Calculated properties

We ran r²SCAN+rVV10 on a neutral O interstitial (O_i) in Ba3Rh2BiO9 (P-3m1, trigonal) (periodic cell with 30 atoms) and found that its cell spin magnetic moment is 5.903 μB and its largest local spin magnetic moment μ_spin is 0.810 μB.
When CaMnF6 (100) (C2/m, monoclinic) (slab thickness = 11.7 Å) is calculated with HSE, the largest local spin magnetic moment μ_spin is 2.641 μB.
When Li on the Mg site (LiMg) in CsKMgPb (P21/m, monoclinic) (1 out of 8) is calculated with HSE (remark: doubtful), the calculated energy gap between occupied and unoccupied states is 0.195 eV.
We ran PET-OMat-S (machine-learned potential) on TaFe (110) (Pm-3m, cubic) (slab thickness = 6.4 Å) and found that its surface energy γ is 2.3 J/m².
We ran LDA on a neutral La vacancy in La4Si3 (I-43d) (28-atom cell, La-rich) (remark: doubtful: it includes the strain energy of another functional's geometry) and found that its defect formation energy is 3.7 eV.
When barium nitride hydride (R3m, rhombohedral) is calculated with r²SCAN+D3(BJ), the calculated largest energy gap near the Fermi level is 1.704 eV and the calculated energy gap between occupied and unoccupied states is 1.704 eV.
When a neutral Sc-on-Ru antisite defect (ScRu) in ScRu2Ga2 (P4/mbm, tetragonal) (30-atom supercell, elemental reference states) is calculated with LDA (remark: doubtful: it includes the strain energy of another functional's geometry), the defect formation energy is 0.1 eV.
When ZrTiNbN3 (110) (I4mm, tetragonal) (slab thickness = 8.8 Å) is calculated with WC, the density of states N(E) averaged over approximately E_F ± 0.2 eV is 0.406 states/eV per atom.
We ran LAK on S on the Br site (SBr) in cubic potassium hexabromoosmate (S doping level: 16.7%) (remark: doubtful: a missing or small moment may come from starting with too little spin, or none) and found that its spin polarization ratio near the Fermi energy is 55.11 %, its cell spin magnetic moment is 1.011 μB and its largest local spin magnetic moment μ_spin is 0.782 μB.
When Sb2TeSe4 (C2/m) is calculated with LDA (remark: doubtful: the cell and its end members may not have kept one structure), the enthalpy of mixing ΔH_mix from the C2/m end members Sb2Te5 and Sb2Se5 is -46.64 meV/atom.
When AuCu3-type uranium trialuminide (111) (slab thickness = 12.2 Å) is calculated with LDA (VWN) (remark: not the ground state), the calculated energy band gap is 0.0 eV. Measurements on bulk UAl3 (Pm-3m) find a band gap of 0 eV (a metal, no gap).
When Nb5In2 (C2/m, monoclinic) is calculated with MACE-MPA-0 (machine-learned potential), the bulk modulus is 141 GPa.
When a neutral Y vacancy (VY) in a sheet of YSiTe3 (40-atom supercell, elemental reference states) is calculated with HSE (remark: doubtful: it includes the strain energy of another functional's geometry), the defect formation energy is 7.5 eV.
When Ga on the Sn site (GaSn) (site 2 of 4) in La3Ru2Sn7 (P2/m, monoclinic) (1 out of 14) is calculated with HSE, the substitution energy E_sub is 0.2 eV.
When Ba4TeSe3 (Im-3m, cubic) is calculated with PET-OMAD-S (machine-learned potential), the G_VRH is 19.66 GPa, the isotropic Young's modulus in the Voigt–Reuss–Hill (VRH) scheme is 50.55 GPa, the ω_max(Γ) of the simulation cell is 123.0 cm^-1, the ν_H is 0.286, the speed of sound (longitudinal, polycrystalline) is 3.321 km/s and the aggregate shear-wave velocity V_S is 1.819 km/s.
When Ge substituting for Al (site 1 of 2) in AlH3 (Cmcm) (1 in 18) is calculated with HSE, the calculated largest energy gap near the Fermi level is 2.757 eV and the calculated energy gap between occupied and unoccupied states is 0.000 eV. Experiment gives undoped AlH3 (R-3c) an optical gap of 3.72 eV (powder, UV-vis diffuse reflectance absorption edge).
We ran r²SCAN+D3(BJ) on Hf substituting for Zr in Zr2Ti3Ir (R-3m) (1 in 8) and found that its substitution energy E_sub is 0.1 eV.
When NbW2S3TeSe2 (Cm, monoclinic) is calculated with rVV10, the density of states N(E) averaged over approximately E_F ± 0.4 eV is 0.349 states/eV per atom and the enthalpy of mixing ΔH_mix from the Cm end members NbW2S3Te3 and NbW2S3Se3 is 2.711 meV/atom.
When Cu2Al3 (P-3m1) is calculated with HSE12s, the density of states N(E) averaged over approximately E_F ± 0.4 eV is 0.227 states/eV per atom.
When Cs8In4SeCl19 (I4/mmm) is calculated with HSE (remark: doubtful: the run may have ended in a false, metastable or unconverged electronic or spin state), the calculated largest energy gap near the Fermi level is 2.676 eV and the calculated energy gap between occupied and unoccupied states is 0.000 eV.
We ran GGA-PBEsol on TaPd (100) (P4/nmm, tetragonal) (slab thickness = 6.6 Å) and found that its surface energy γ is 2.8 J/m².
When a neutral Ca interstitial in Ca6VO8 (I4/mmm) (30-atom cell) is calculated with GGA-PBEsol (remark: doubtful: the average over energy may be far from the value at the Fermi level itself, and can even change the other way), the density of states N(E) averaged over approximately E_F ± 0.4 eV is 0.192 states/eV per atom.
We ran GGA-PBEsol on As on the Al site (AsAl) (site 3 of 3) in FeAl6 (Cmcm, orthorhombic) (1 out of 24) and found that its density of states N(E) averaged over approximately E_F ± 0.4 eV is 0.392 states/eV per atom.
We ran OFR2 on Bi on the Sn site (BiSn) (next to 1 Ge and 3 Sn) in Sn3Ge7Si2 (P3m1, trigonal) (1 out of 9) and found that its density of states N(E) averaged over approximately E_F ± 0.4 eV is 0.217 states/eV per atom.